Benchmark for LaMn3Ni2 (P6/mmm)

Volume. Experiment gives 17.10 Å³/atom (diffraction). Calculations give 16.48 Å³/atom with DFT-r2SCAN.